SnSi₃C₄ in P4̄3m (under uniaxial strain of +1% in the [111] direction) was studied in DFT-PBE, where its volume equals 11.9 Å3/atom. Within DFT (r2SCAN), Au₈In₃Bi in P6̄m2 is found to have a volume of 20.0 Å3/atom. Within DFT-PBEsol, Li2SbNbO6 in R3 is found to have a volume of 10.4 Å3/atom. Within DFT-PBE, Pb₂BiNbO₆ in P4/mmm is found to have a volume of 15.9 Å3/atom. LaAgOS in P3m1 (under uniaxial strain of +1.2% in the [11̄00] direction) was studied in DFT-PBE, where its volume equals 22.7 Å3/atom. When unstrained LaAgOS (P4/nmm) is measured, the volume is 18.74 Å³/atom (diffraction). Within PBE+U, AgCoBiO₄ in R3̄ is found to have a volume of 16.4 Å3/atom. VW₂NbC₄ in Pmm2 (at 5 gigapascals) was studied in DFT-PBEsol, where its volume equals 10.1 Å3/atom. Within PET-OMat-S (machine-learned potential), Fe₆PtNi in P4/mmm ((001) plane strained biaxially by -2%) (remark: doubtful: it relaxed to a cell whose proportions differ from the given one's by over 8%) is found to have a volume of 12.2 Å3/atom. GaAl7N8 in P4/mmm was studied in MACE-MPA-0 (machine-learned potential), where its volume equals 8.5 Å3/atom. Within PET-OMat-S+D3(BJ) (machine-learned potential), trigonal Te (under uniaxial strain of -3% in the [11̄00] direction) is found to have a volume of 32.5 Å3/atom. In the lab, unstrained Te (P3121) shows a volume of 33.99 Å³/atom (diffraction). Within DFT (LDA), ZrMoN2 in P-3m1 is found to have a volume of 10.7 Å3/atom. Within DFT-PBE, WMoN2 in P-3m1 (+2.4% biaxial strain in the (10-10) plane) is found to have a volume of 10.5 Å3/atom. Within DFT-PBEsol, La₂NiO₄ in Fmmm ((110) plane strained biaxially by +1.2%) is found to have a volume of 13.1 Å3/atom. As measured, unstrained La2NiO4 (Cmce) has a volume of 13.47 Å³/atom (diffraction). Within MACE-MPA-0 (machine-learned potential), Ga₇Te₁₀ in R32 (under uniaxial strain of +1.2% in the [11̄00] direction) is found to have a volume of 33.8 Å3/atom. In the lab, unstrained Ga7Te10 (R32) shows a volume of 31.10 Å³/atom (diffraction). Within DFT-PBEsol, AsTaO₄ in Cmmm is found to have a volume of 12.0 Å3/atom. Within DFT-PBE, IrAuCd₄Al₂ in R3m is found to have a volume of 20.4 Å3/atom. GaAl₂N₃ in P3m1 (ordered P3m1 structure with 33% unlike-atom pairs) was studied in PET-MAD-S 1.6 (machine-learned potential), where its volume equals 10.7 Å3/atom. Within DFT-PBEsol, TiSiC₂ in P6₃mc is found to have a volume of 11.6 Å3/atom. Within DFT-PBEsol, CdZnSe₂ in P6₃mc ((0001) plane strained biaxially by -3%) is found to have a volume of 24.3 Å3/atom. Within DFT-PBEsol, Bi₄PO₄I in C2/m ((001) plane strained biaxially by +0.75%) is found to have a volume of 19.4 Å3/atom. Within DFT-PBEsol, 2H-CuInO₂ is found to have a volume of 13.6 Å3/atom. Experimentally, CuInO2 (R-3m) has a volume of 13.60 Å³/atom (diffraction). Within DFT-PBE, TiNi₄As₂ in P4₂/mnm (under uniaxial strain of -1.5% in the [110] direction) is found to have a volume of 13.0 Å3/atom. Within DFT-PBEsol, Li4NiPdAs4 in C2/m (-0.5% biaxial strain in the (001) plane) is found to have a volume of 16.9 Å3/atom. GaAl₃N₄ in P3m1 (under uniaxial strain of -0.8% in the [0001] direction) was studied in DFT-PBEsol, where its volume equals 10.6 Å3/atom. NiCoPd in I4mm was studied in MACE-MPA-0 (machine-learned potential), where its volume equals 12.6 Å3/atom. Ga₃P₂As in Imm2 (under uniaxial strain of -2.4% in the [001] direction) was studied in PET-OMAD-S+D3(BJ) (machine-learned potential), where its volume equals 20.2 Å3/atom. Within PW91, SnSi₃O₈ in P2/m is found to have a volume of 9.1 Å3/atom. MgZn₂O₃ in P3m1 was studied in DFT-PBEsol, where its volume equals 11.9 Å3/atom. Within PBE+U, Rb2FeSi2O6 in C2221 is found to have a volume of 16.4 Å3/atom. Within DFT-PBEsol, Ca₂HfGeO₆ in P4/mmm is found to have a volume of 12.1 Å3/atom. Within DFT-PBE, AuFeSe₂ in Amm2 is found to have a volume of 23.8 Å3/atom. Mn₂SeTe in P6̄m2 ((0001) plane strained biaxially by -1.2%) was studied in PET-OMat-S (machine-learned potential), where its volume equals 20.9 Å3/atom.